DFT results

compound & symmetry & system & functional & aqueous decomposition free energy ΔG$_{pbx}$ at 1.23 V and pH 7 [eV atom⁻¹] & fraction of non-O, non-H atoms dissolved or released as gas at pH 7 and 1.23 V [%] & Pilling–Bedworth ratio for the O-containing solids formed at pH 7 and 1.23 V \\
\hline
Hf$_{8}$Zr$_{7}$TcO$_{32}$ & P1 & pH: 7 & a Pourbaix diagram (r²SCAN, with tabulated energies of ions and oxides) & 0.08 & 6 & 1.0 \\